Simulation summary

According to rSCAN, a sheet of InGaSSe (space group R3m, rhombohedral) (1L) (remark: doubtful: it includes the strain energy of another functional's geometry) has a heat of formation of -0.64 eV atom⁻¹.

At the optB88-vdW level, a neutral As vacancy in Ca2Mg4AsN3 (space group Cm) (50-atom cell, from the pure elements) (remark: doubtful: it includes the strain energy of another functional's geometry) shows a formation energy of 2.72 eV.

According to PBE, Zr3TiN2 (space group Amm2, orthorhombic) has a heat of formation of -1.25 eV atom⁻¹.

At the WC level, 4H-SiC (space group P63mc, hexagonal) shows a calculated widest gap in the density of states around E_F of 2.129 eV and a calculated gap between the highest occupied and lowest unoccupied levels of 2.129 eV. As measured, SiC (P63mc) has a band gap of 3.23 eV (4H, indirect).

At the PBE level, a neutral Cu vacancy in γ-CuI (space group F-43m) (32-atom cell, Cu-rich) shows a formation energy of -0.43 eV.

According to r2SCAN, the (010) surface plane of AlBNAs (space group Cm, monoclinic) (t_film = 6.6 Å) has a CBM depth below vacuum of 3.90 eV.

According to LDA, the (10-10) surface of Zr3CN2 (space group P-3m1) (8.5 Å film) has a near-Fermi-level density of states (DOS, window half-width ≈ 0.2 eV) of 0.337 states/eV per atom.

At the LDA level, the (11-20) surface plane of HgTiN2 (space group P3m1, trigonal) (t_film = 6.9 Å) (remark: doubtful: it includes the strain energy of another functional's geometry) shows a surface energy per unit area of 1.18 J/m^2.

At the PBE level, the (110) surface plane of YInN2 (space group P4/mmm, tetragonal) (t_film = 9.5 Å) (remark: doubtful: the k-mesh, or the interpolation on it, may be too coarse) shows a density of states at the Fermi level of 0.046 states/eV per atom.

At the LDA level, a neutral Zr-site vacancy (V_{Zr}) in CaZrO3 (space group P3m1, trigonal) (biaxial ε_∥ = +2%, (0001) plane in the ordered lattice's basis, cell size 30 atoms, μ_i at pure-element values) shows a formation energy of 13.01 eV.

According to LDA, a sheet of Nb3WTe6S2 has a calculated electronic band gap of 0.00 eV.

At the PW91 level, a (100) film of PdSn (about 9 Å thick) shows a near-Fermi-level density of states (DOS, window half-width ≈ 0.2 eV) of 0.418 states/eV per atom.

At the PBEsol level, the (100) surface plane of RuCuAl4 (space group I422, tetragonal) (t_film = 12.0 Å) shows a near-Fermi-level density of states (DOS, window half-width ≈ 0.2 eV) of 0.514 states/eV per atom.

According to SCAN, a sheet of MgSnGe2O4 has a heat of formation of -1.50 eV atom⁻¹.

At the LDA level, the (110) surface plane of cubic Cs3AlF6 (space group Fm-3m, cubic) (t_film = 6.5 Å) shows a calculated electronic band gap of 4.71 eV.

At the MACE-MPA-0+D3(BJ) (machine-learned potential) level, CuPt-ordered InGaSb2 (space group R3m) shows an average volume per atom of 31.7 Å³/atom.

At the HSE06@PBE level, CdZn4SSe4 (space group Cm, monoclinic) shows a calculated widest gap in the density of states around E_F of 1.785 eV and a calculated gap between the highest occupied and lowest unoccupied levels of 1.785 eV.

According to LDA, Ir4Pt2CoNiSi8 (space group Cm, monoclinic) has an average volume per atom of 13.6 Å³/atom.

According to r²SCAN+D3(BJ), BaGa5 (space group P6/mmm, hexagonal) (remark: doubtful: it includes the strain energy of another functional's geometry) has a heat of formation of -0.30 eV atom⁻¹.

At the HSE06@PBE level, SnO2 (space group P3221, trigonal) shows a calculated electronic band gap of 3.28 eV. In experiments on SnO2 (P42/mnm), the band gap is 3.6 eV (300 K, optical).

At the mBJ level, a Sb atom occupying a Si lattice site (Sb_{Si}) in GeSiN2O (space group Cm, monoclinic) (1 in every 6 substituted) shows a net spin magnetisation per cell of 1 μ_B and a largest single-site spin moment (m_max) of 0.239 μ_B.

At the PBE level, In substituting for Si (site 1 of 2) in HfSnSi2O8 (space group I-4m2) (12.5% In) (remark: doubtful: the moment doesn't fit the electron count, so bands are partly filled on this k-mesh) shows a net spin magnetisation per cell of 0.897 μ_B and a largest single-site spin moment (m_max) of 0.066 μ_B.

According to PBEsol, Al2InGa3Sb6 (space group P31m) has a heat of formation of -0.09 eV atom⁻¹.

According to LDA, the (11-20) surface plane of GaAlPSb (space group R3m, rhombohedral) (t_film = 6.2 Å) (remark: doubtful: it includes the strain energy of another functional's geometry) has a surface energy per unit area of 0.74 J/m^2.